Sn incorporated on the Ga sublattice (site 2 of 2) in Ga3BP4 in P-4m2 (on 1 of 12 sublattice sites) was studied in HSE (remark: doubtful), where its calculated maximum bandgap in the neighbourhood of the Fermi energy equals 1.370 eV, its total spin moment per cell equals 0.000 Bohr magnetons and its maximum local spin moment equals 0.000 Bohr magnetons.

Within r²SCAN+D3(BJ), ZrSn3S7Se in P1 is found to have a calculated maximum bandgap in the neighbourhood of the Fermi energy of 0.462 eV and a calculated energy gap between occupied and unoccupied states of 0.462 eV.

InGa3Al2P6 in C222 was studied in Hartree-Fock, where its calculated maximum bandgap in the neighbourhood of the Fermi energy equals 7.655 eV and its calculated energy gap between occupied and unoccupied states equals 7.655 eV.

Experimentally, SnO2 (P42/mnm) has a band gap of 3.6 eV (300 K, optical). Within HSE, SnO2 in Pnma is found to have a calculated maximum bandgap in the neighbourhood of the Fermi energy of 3.204 eV and a calculated energy gap between occupied and unoccupied states of 3.204 eV.

Within GGA-PBEsol, B incorporated on the Si sublattice in NaInSi2O6 in C2/c (on 1 of 8 sublattice sites) is found to have a calculated maximum bandgap in the neighbourhood of the Fermi energy of 3.292 eV and a calculated energy gap between occupied and unoccupied states of 0.246 eV.

Experimentally, undoped Cu2CdSnS4 (tetragonal, I-42m) has a band gap of 1.4 eV. Ag incorporated on the Cu sublattice in stannite-type Cu2CdSnS4 (on 1 of 8 sublattice sites) was studied in evGW@r²SCAN (remark: doubtful), where its calculated maximum bandgap in the neighbourhood of the Fermi energy equals 0.269 eV.

Sn substituting for Co in La2FeCoO6 in R-3 (1 in 4) was studied in r²SCAN, where its calculated maximum bandgap in the neighbourhood of the Fermi energy equals 1.181 eV and its calculated energy gap between occupied and unoccupied states equals 0.000 eV.

Within rVV10, SeO2 in P212121 is found to have a calculated maximum bandgap in the neighbourhood of the Fermi energy of 3.150 eV and a calculated energy gap between occupied and unoccupied states of 3.150 eV.

Hg incorporated on the Ag sublattice in NaAgC2N2 in R-3m (on 1 of 4 sublattice sites) was studied in GGA-PBEsol, where its calculated maximum bandgap in the neighbourhood of the Fermi energy equals 1.690 eV and its calculated energy gap between occupied and unoccupied states equals 0.000 eV.

Within HSE06+D3(BJ), As incorporated on the Se sublattice (site 4 of 5) in ordered Hf0.5Zr0.5S0.75Se1.25 in P1 (on 1 of 10 sublattice sites) (remark: doubtful: a missing or small moment may come from starting with too little spin, or none) is found to have a calculated maximum bandgap in the neighbourhood of the Fermi energy of 0.414 eV, a calculated energy gap between occupied and unoccupied states of 0.000 eV, a total spin moment per cell of 0.000 Bohr magnetons and a maximum local spin moment of 0.000 Bohr magnetons.

Within SCAN0, a neutral Te vacancy defect (site 4 of 7) in ScGeSb3Te7 in P3m1 (36-atom simulation cell) is found to have a calculated maximum bandgap in the neighbourhood of the Fermi energy of 1.329 eV and a calculated energy gap between occupied and unoccupied states of 1.329 eV.

A neutral Ga-on-Bi antisite in Ga2BiSbO8 in Cmmm (48-atom cell) was studied in HISS (remark: doubtful), where its calculated maximum bandgap in the neighbourhood of the Fermi energy equals 2.778 eV.

Within r²SCAN+rVV10, Hf4SnS3Se7 in P3m1 is found to have a calculated maximum bandgap in the neighbourhood of the Fermi energy of 0.542 eV and a calculated energy gap between occupied and unoccupied states of 0.542 eV.

Sr4RuGaO8 in Cmmm was studied in PBE0-1/3 (remark: not the ground state), where its calculated maximum bandgap in the neighbourhood of the Fermi energy equals 3.892 eV, its calculated energy gap between occupied and unoccupied states equals 3.892 eV and its maximum local spin moment equals 1.873 Bohr magnetons.

A neutral N vacancy defect in cobalt yellow (K3CoN6O12) (44-atom simulation cell) was studied in HSE, where its calculated maximum bandgap in the neighbourhood of the Fermi energy equals 3.245 eV, its calculated energy gap between occupied and unoccupied states equals 3.245 eV, its total spin moment per cell equals 1 Bohr magnetons and its maximum local spin moment equals 0.373 Bohr magnetons.

Within HSE, Al4As3Sb in I212121 is found to have a calculated maximum bandgap in the neighbourhood of the Fermi energy of 1.930 eV and a calculated energy gap between occupied and unoccupied states of 1.930 eV.

Within LDA, ilmenite-type ZnGeO3 in R-3 is found to have a calculated maximum bandgap in the neighbourhood of the Fermi energy of 2.359 eV and a calculated energy gap between occupied and unoccupied states of 2.359 eV.

Experimentally, NiTa2O6 (P42/mnm) has an ordered moment of 1.6 μB (for Ni, 1.5 K, neutron powder diffraction). Within B3LYP, NiTa2O6 in P42/mnm is found to have a calculated maximum bandgap in the neighbourhood of the Fermi energy of 4.430 eV, a calculated energy gap between occupied and unoccupied states of 4.430 eV and a maximum local spin moment of 1.727 Bohr magnetons.

Within HSE06@PBE, Sn2GeSi5 in Cmm2 is found to have a calculated maximum bandgap in the neighbourhood of the Fermi energy of 0.659 eV and a calculated energy gap between occupied and unoccupied states of 0.659 eV.

Experimentally, undoped BP (zincblende, F-43m) has a band gap of 2.1 eV (300 K). Cu incorporated on the B sublattice in zinc-blende BP in F-43m (on 1 of 27 sublattice sites) was studied in DD-RSH-CAM (remark: doubtful: the moment doesn't fit the electron count, so bands are partly filled on this k-mesh), where its calculated maximum bandgap in the neighbourhood of the Fermi energy equals 0.740 eV, its calculated energy gap between occupied and unoccupied states equals 0.000 eV, its total spin moment per cell equals 0.750 Bohr magnetons and its maximum local spin moment equals 0.132 Bohr magnetons.

Within TPSSh, a neutral Hf vacancy in Hf2WIrO8 in Cmmm (24-atom cell) (remark: doubtful) is found to have a calculated maximum bandgap in the neighbourhood of the Fermi energy of 0.615 eV.

When undoped CdAs2 (I4122) is measured, the band gap is 1.0 eV (298 K). Mn incorporated on the Cd sublattice in CdAs2 in I4122 (on 1 of 16 sublattice sites) was studied in r²SCAN+rVV10, where its calculated maximum bandgap in the neighbourhood of the Fermi energy equals 0.589 eV and its calculated energy gap between occupied and unoccupied states equals 0.589 eV.

Within LDA, CdZn5S6 in R3 is found to have a calculated maximum bandgap in the neighbourhood of the Fermi energy of 1.682 eV and a calculated energy gap between occupied and unoccupied states of 1.682 eV.

The neutral Li interstitial in ScAuO3 in Cmmm (30-atom simulation cell) was studied in HSE, where its calculated maximum bandgap in the neighbourhood of the Fermi energy equals 1.970 eV, its calculated energy gap between occupied and unoccupied states equals 1.970 eV, its total spin moment per cell equals 1 Bohr magnetons and its maximum local spin moment equals 0.537 Bohr magnetons.